Simulation summary

TiTaCo$_6$ intermetallic [No. 123]
functional: WC
density of states within about 0.2 eV of the Fermi level: 0.992 states/eV per atom

maldonite (Au$_2$Bi), at 1.5 GPa
functional: DFT-PBE
remark: without LO-TO splitting
top optical phonon: 178 cm-1

GaNbO$_4$ (gallium niobate) [No. 115]
functional: GW (G0W0 from PBE)
calculated band gap: 3.56 eV

SnHfO4 [Pnc2]
functional: HSEsol
calculated band gap: 4.69 eV

rutile nickel difluoride [No. 136], -2.4% isotropic strain within the (001) plane
functional: DFT-PBEsol
largest spin moment on one atom: 1.611 μB
energy relative to the unstrained cell: 7.814 meV/atom
mean in-plane stress, positive in tension: -4.439 GPa
experiment: unstrained NiF2 (rutile, P42/mnm): ordered moment 1.99 μB (powder, for Ni, neutron diffraction)

ScZnTlC2 [P-4m2]
functional: SevenNet-0 (machine-learned potential)
volume: 16.3 Å³/atom

AuBiSbCl [R3m], at 1 GPa
functional: PBE+D3(BJ)
remark: doubtful
mean electron mass: 0.26 m_e

Ba$_3$O$_2$Se [No. 139]
functional: vdW-DF-cx
volume: 27.0 Å³/atom